## ordered Sr0.5Ba0.5ZrO3 (P4/mmm)
rigid-ion Morse (force field) results
V/N: 14.6 Å³ per atom

## PdBi (P63/mmc)
PBE results
lowest zone-centre optic mode frequency (negative when imaginary): 84.65 cm⁻¹

## ZnBi2Te4, sheet, on the lattice of MnBi2Te4
HSE06 results
calculated E_g^dir: 1.595 eV

## CdCO3 (Pnma)
HSE06@PBE results
calculated E_g^dir: 4.180 eV

## wurtzite indium nitride (P63mc), +1.5% [1-100] uniaxial strain
PET-OMat-S (machine-learned potential) results
total energy per atom referenced to zero strain: 1.673 meV atom⁻¹
uniaxial stress (tension positive): 2.230 GPa

## ScGaAl2Sb4 (P4/mmm)
SevenNet-0 (machine-learned potential) results
remark: without LO-TO splitting
highest optical phonon frequency at Γ: 181 cm⁻¹

## Hg3Ga3Se2STe3, atomically thin sheet
PBEsol results
remark: doubtful
DOS near E_F (about ±0.2 eV): 0.223 states/eV per atom

## cesium hexachlororhenate (Fm-3m)
HSE03 results
calculated energy gap: 2.59 eV

## ZrSeTe, atomically thin sheet, strained +1% along both in-plane axes
LDA results
E_vac − E_F: 5.09 eV

## h-magnesium oxide (P63/mmc), +1.5% [0001] uniaxial strain
PBE results
lowest zone-centre optic mode frequency (negative when imaginary): 283.4 cm⁻¹
mean high-frequency relative permittivity: 2.989
experiment: unstrained MgO (cubic, Fm-3m): electronic permittivity 2.964

## BaHfMoO6 (F-43m)
PBE results
calculated E_g^dir: 1.388 eV

## barium titanate (Pm-3m)
LDA results
V/N: 12.2 Å³ per atom
experiment: volume 12.87 Å³/atom (diffraction)

## epsilon-InSe (P-6m2), -0.8% biaxial strain in the (0001) plane
HSE06@PBE results
calculated energy gap: 1.05 eV
experiment: unstrained InSe (P-6m2): band gap 1.31 eV (4 K, near-band-edge photoluminescence peak)

## Hf2WVO8 (C2/m), (001) plane strained biaxially by -3%
MACE-MPA-0 (machine-learned potential) results
total energy per atom referenced to zero strain: 16.33 meV atom⁻¹
mean in-plane stress σ_∥ (positive = tensile): -6.990 GPa

## B2AsSb (R3m)
PET-OMAD-S (machine-learned potential) results
heat of formation: 0.23 eV per atom

## ordered HfS1.25Se0.5Te0.25 (Cm)
PBEsol results
crystallographic density D_x: 6.757 g/cm^3
mean distance to the closest neighbouring atom: 2.574 Å
unit cell dimension a: 12.70 Å
lattice parameter b: 7.381 Å
length of lattice vector c: 7.348 Å
conventional unit cell angle β: 124.2 deg